Simulation summary

NbSi4C3Ge2 (No. 156) by GFN1-xTB (tight binding) → volume 15 Å³/atom
In2NAs (No. 160), (11-20) in-plane biaxial strain of -0.5% by PBE → volume 22 Å³/atom
Mn3Fe2RuAs3 (No. 38), [100] axis strained uniaxially by +1.6% by PET-OMat-S (machine-learned potential) → volume 14 Å³/atom
Sc3GaN4 (P21/m) by PET-OMat-S (machine-learned potential) → volume 11 Å³/atom
YHf2Zr (P-6m2), at 1 GPa by PET-MAD-S 1.6 (machine-learned potential) → volume 24 Å³/atom
beta-Hg (I4/mmm) by PBEsol → volume 24 Å³/atom; vs lab value: Hg (P21/c): volume 45.13 Å³/atom (diffraction)
MnRuAs (No. 189), (0001) in-plane biaxial strain of +1.5% by PBEsol → volume 14 Å³/atom; vs lab value: unstrained MnRuAs (P-62m): volume 14.76 Å³/atom (diffraction)
Ni3Cu5 (No. 8), (001) in-plane biaxial strain of +0.75% by PBEsol → volume 11 Å³/atom
ordered W0.5Mo0.5Se3 (No. 51) by MACE-MPA-0+D3(BJ) (machine-learned potential) → volume 33 Å³/atom
Sc8AlInN10 (No. 10), (001) in-plane biaxial strain of +4.5% by LDA → volume 12 Å³/atom
copper, [110] axis strained uniaxially by +1.6% by PBEsol → volume 11 Å³/atom; vs lab value: unstrained Cu (Fm-3m): volume 11.81 Å³/atom (diffraction)
La2CuTiSe6 (No. 225) by PBEsol → volume 23 Å³/atom